Computed values

Crystal; Space group; Case; Functional; Remark; Result; expt.
tetragonal C2 Cu1 K1; P4/mmm; -; vdW-DF3-opt2; without LO-TO splitting; highest-frequency Γ mode without LO–TO splitting 1970 cm^-1; C2 Cu1 K1 (P42/mmc): highest zone-centre phonon = 1959 cm⁻¹ (powder, Raman)
orthorhombic Bi1 Li1 Rb2; Cmcm; +1% biaxial strain parallel to (001); r2SCAN+SOC; -; calculated lowest direct bandgap 0.507 eV; -
orthorhombic Li3 Se2 Te2 V1; Cmm2; cell parameters taken from Li3NbSe2Te2; HSE06 hybrid DFT; -; calculated band gap 2.04 eV; -
Cu2MnSnSSe3; Cm; -; SevenNet-0 (machine-learned potential); -; formation energy from the elements -0.37 eV per atom; -
trigonal C1 Lu2 N2 O2; P-3m1; -; DFT-LDA; -; "mean clamped-ion dielectric constant 4.247; mean long-wavelength refractive index 2.061; birefringence (ne − no) 0.329"; -
BeHgS2; P-4m2; -; DFT (PBEsol); -; Debye temperature derived from elastic moduli 285.7 K; -
tetragonal Al2 Bi1 P1; I-42d; -; v2-sregTM; doubtful; effective mass of electrons 0.33 m0; -
Hf3Co6AlIn2; Immm; -; MACE-MPA-0 (machine-learned potential); -; "Hill shear modulus 79.61 GPa; E_VRH 206.3 GPa; maximum zone-centre phonon frequency ω_max of the modelled cell 300.4 cm^-1; formation energy referenced to the Fm-3m phases of HfCo2Al and HfCo2In 7.538 meV/atom; Poisson's ratio from the Hill-averaged bulk and shear moduli 0.296; vL (polycrystal) 5.020 km s⁻¹"; -
monoclinic Al2 As3 In2 Sb1; Cm; -; AM05; doubtful: it includes the strain energy of another functional's geometry; formation energy from the elements -0.23 eV per atom; -
ZrIrGe; P-62m; -; DFT (PBEsol); -; mean atomic volume 16.4 Å³/atom; -
tetragonal B1 C1 Cu1 Y1; P4/nmm; -; r2SCAN+SOC; -; mean atomic volume 12.6 Å³/atom; -
orthorhombic Cl1 Cu1 K2; Cmcm; cell parameters taken from K2CuBr; PET-MAD-S 1.6 (machine-learned potential); -; softest optical mode frequency at q = 0 (negative if unstable) 42.95 cm^-1; -
orthorhombic C1 Si1; I2_12_12_1; -; r2SCAN meta-GGA; -; mean atomic volume 11.0 Å³/atom; C1 Si1 (R3m): volume = 10.35 Å³/atom (diffraction)
trigonal As1 Ga3 In3 Sb5; P3m1; -; DFT (PBEsol); -; "Hill shear modulus 24.49 GPa; E_VRH 62.84 GPa; elastic stiffness coefficient c11 83.83 GPa; elastic stiffness coefficient c12 31.72 GPa; elastic stiffness coefficient c13 27.77 GPa; elastic stiffness coefficient c33 92.05 GPa"; -
tetragonal Au2 In1 Pt1; I4/mmm; -; DFT-LDA; -; formation energy from the elements -0.19 eV per atom; -
LuInO3; Imma; -; HSE06 hybrid DFT; -; calculated lowest direct bandgap 3.461 eV; -
tetragonal La2 Mg1 O1 Y1; P4/mmm; -; MACE-MPA-0 (machine-learned potential); -; "elastic stiffness coefficient c44 42.00 GPa; Poisson's ratio from the Hill-averaged bulk and shear moduli 0.259; vL (polycrystal) 4.244 km s⁻¹; polycrystalline transverse sound velocity 2.420 km s⁻¹; Debye temperature derived from elastic moduli 271.9 K"; -
VPd2Au; P4/mmm; +1.5% uniaxial strain along [100]; SevenNet-0 (machine-learned potential); -; "elastic strain energy 1.608 meV/atom; σ_uniaxial (tensile > 0) 2.160 GPa"; -
trigonal Ge1 O6 Si1 Sn1; P312; -3% biaxial strain parallel to (0001); HSE06 hybrid DFT; -; mean atomic volume 9.2 Å³/atom; -
rhombohedral Cd1 O3 Sn1; R3c; -; DFT (PBEsol); -; "mh* (harmonic average over directions) 2.067 m0; Hill shear modulus 72.10 GPa; E_VRH 188.6 GPa; E − E(R-3) 20.89 meV/atom; Poisson's ratio from the Hill-averaged bulk and shear moduli 0.308"; -
KLiMg3O4; Cm; -; SevenNet-0+D3(BJ) (machine-learned potential); without LO-TO splitting; highest-frequency Γ mode without LO–TO splitting 629 cm^-1; -
LaTiRh2Zn; I-4m2; -; r2SCAN meta-GGA; -; softest optical mode frequency at q = 0 (negative if unstable) 86.87 cm^-1; -
Li; Im-3m; -1.2% uniaxial strain along [001]; rev-vdW-DF2; -; mean atomic volume 20.1 Å³/atom; unstrained Li (Im-3m): volume = 21.61 Å³/atom (293 K, diffraction)
cubic Al1 W1; Fd-3m; -; DFT (PBEsol); -; "D(E) averaged from about 0.2 eV below to about 0.2 eV above EF 0.253 states/eV per atom; mean magnitude of the group velocity on the Fermi surface 4.788 10⁵ m/s; Hill shear modulus 56.94 GPa; E_VRH 156.9 GPa; elastic stiffness coefficient c11 229.7 GPa; elastic stiffness coefficient c12 205.2 GPa"; -
orthorhombic Ru1 Ta3; Immm; -; r2SCAN meta-GGA; without LO-TO splitting; highest-frequency Γ mode without LO–TO splitting 214 cm^-1; -
monoclinic Ag2 Fe2 Se1 Te3; C2; -; DFT (PBEsol); not the ground state; formation energy from the elements 0.13 eV per atom; -
rhombohedral Hf2 N1 Pd1; R3m; -; BLYP; -; formation energy from the elements -1.08 eV per atom; -
trigonal Ni2 Ti1 W1 Zn2; P-3m1; -; DFT (PBEsol); -; "elastic stiffness coefficient c33 359.3 GPa; elastic stiffness coefficient c44 55.12 GPa; direction-averaged Drude plasma frequency 3.644 eV; bare in-plane plasma frequency ωp,ab 2.979 eV; Drude plasma frequency for light polarized along c 4.701 eV; (ρλ)_avg over directions 15.17 10⁻¹⁶ Ω m²"; -
tetragonal Al1 B1 N2; P-4m2; -; DFT (PBEsol); -; "softest optical mode frequency at q = 0 (negative if unstable) 423.5 cm^-1; average lattice thermal conductivity at 300 K 119.5 W m-1 K-1; basal-plane (⊥ c) lattice thermal conductivity at T = 300 K 126.5 W m-1 K-1; direction-averaged lattice contribution to the thermal conductivity at 300 K with every element isotopically pure 122.5 W m-1 K-1"; -
orthorhombic Hg2 Se1 Te2 Zn1; Imm2; at a pressure of 1.5 GPa; r2SCAN meta-GGA; -; "longest Se bond length in the first coordination shell 2.677 Å; relative volume change -2.970 %"; -
InAl3As2Sb2; R3m; -; HSE06 hybrid DFT; -; mean atomic volume 27.4 Å³/atom; -
MgIr3; Imm2; at 3 GPa; DFT (PBEsol); without LO-TO splitting; highest-frequency Γ mode without LO–TO splitting 354 cm^-1; -